DFT results

Within r2SCAN+U, Na4Co3FeO8 [R-3m] is found to have a volume of 9 Å³ per atom.
Y3Mg3MnGe2 [P-62m] was studied in GGA-PBE, where its volume equals 22 Å³ per atom.
Within r2SCAN+rVV10, AgPbBr3 [R-3] is found to have a volume of 31 Å³ per atom.
Sr2NiH2O2 [I4/mmm] was studied in r2SCAN meta-GGA, where its volume equals 12 Å³ per atom.
MgTeO4 [P2/c] was studied in r2SCAN meta-GGA, where its volume equals 11 Å³ per atom.
Within r2SCAN meta-GGA, Th4O4Te3 [I4/mmm] (no spin) is found to have a volume of 22 Å³ per atom.
ordered VBr2.5Cl0.5 [Cm] was studied in r2SCAN+U+rVV10, where its volume equals 27 Å³ per atom.
CsNp2Se6 [C2/m] was studied in r2SCAN+rVV10, where its volume equals 31 Å³ per atom.
Within HSE06 hybrid DFT, LuGeTaO6 [P312] is found to have a volume of 12 Å³ per atom.
Mn4SnAs3 [Pmmn] was studied in r2SCAN meta-GGA, where its volume equals 18 Å³ per atom.
cupric telluride [P42/mnm] was studied in r2SCAN+rVV10, where its volume equals 24 Å³ per atom. When CuTe (Pmmn) is measured, the volume is 22.45 Å³/atom (diffraction).
Within r2SCAN+rVV10, KScS2 [P63/mmc] is found to have a volume of 23 Å³ per atom. Measurements on KScS2 (R-3m) find a volume of 22.76 Å³/atom (292 K, diffraction).
NaGa4Br5 [Cmcm] was studied in r2SCAN+rVV10, where its volume equals 27 Å³ per atom.
CoTiVS4 [Imma] was studied in r2SCAN meta-GGA, where its volume equals 18 Å³ per atom.
Mn3Co3SiP2 [P-6] was studied in GGA-PBE, where its volume equals 12 Å³ per atom.
MnReCl6 [P-31m] was studied in r2SCAN+U, where its volume equals 27 Å³ per atom.
Within r2SCAN meta-GGA, ordered Cs0.75Li0.25Pb [Cmcm] is found to have a volume of 43 Å³ per atom.
Bi4Si3O12 [I-43d] was studied in r2SCAN meta-GGA, where its volume equals 14 Å³ per atom. Experimentally, it has a volume of 14.28 Å³/atom (diffraction).
Nb5B2P [P4/mbm] was studied in r2SCAN meta-GGA, where its volume equals 14 Å³ per atom.
Within HSE06 hybrid DFT, CaBe2F6 [P2] is found to have a volume of 11 Å³ per atom.
Li2Zn3S4 [P-43m] was studied in GGA-PBE, where its volume equals 19 Å³ per atom.
Zn2Se2·5H2O [C2] was studied in r2SCAN+D4, where its volume equals 12 Å³ per atom.
HoAu4 [P21/m] was studied in GGA-PBE, where its volume equals 20 Å³ per atom. Measurements on HoAu4 (I4/m) find a volume of 18.48 Å³/atom (diffraction).
cubic yttrium hydride oxide [F-43m] was studied in r2SCAN meta-GGA, where its volume equals 12 Å³ per atom.